Simulation summary

We ran DFT (PBE) on In2GaAsSb2 (space group P3m1) (uniaxial strain ε = +2% along [1-100]) (remark: without LO-TO splitting) and found that its highest-frequency Γ mode without LO–TO splitting is 200 1/cm.
When wurtzite CdTe (space group P63mc) is calculated with r2SCAN meta-GGA (remark: without LO-TO splitting), the highest-frequency Γ mode without LO–TO splitting is 142 1/cm. Experimentally, CdTe (F-43m) has a highest zone-centre phonon of 141 cm⁻¹ (Raman scattering).
We ran rev-vdW-DF2 on TiTaS4 (space group P-3m1) (remark: without LO-TO splitting) and found that its highest-frequency Γ mode without LO–TO splitting is 393 1/cm.
When a freestanding sheet of BiSbS3 is calculated with WC (remark: without LO-TO splitting), the highest-frequency Γ mode without LO–TO splitting is 280 1/cm.
When SnSiO4 (space group Cmmm) ((100) plane strained biaxially by -0.8%) is calculated with DFT (PBE) (remark: without LO-TO splitting), the highest-frequency Γ mode without LO–TO splitting is 817 1/cm.
We ran GFN1-xTB (tight binding) on MoSSe (space group P-6m2) (+2.25% shear deformation between [11-20] and [1-100]) (remark: without LO-TO splitting) and found that its highest-frequency Γ mode without LO–TO splitting is 390 1/cm. Measurements on MoSSe (P3m1) find a highest zone-centre phonon of 442 cm⁻¹ (film, 1 layer, 10 K, Raman).
We ran DFT-LDA on B2NP (space group P-6m2) (on the lattice of B2NAs) (remark: without LO-TO splitting) and found that its highest-frequency Γ mode without LO–TO splitting is 1220 1/cm.
When 1T-TiSe2 ((0001) plane strained biaxially by +1%) is calculated with PBE+D3(BJ) (remark: without LO-TO splitting), the highest-frequency Γ mode without LO–TO splitting is 306 1/cm.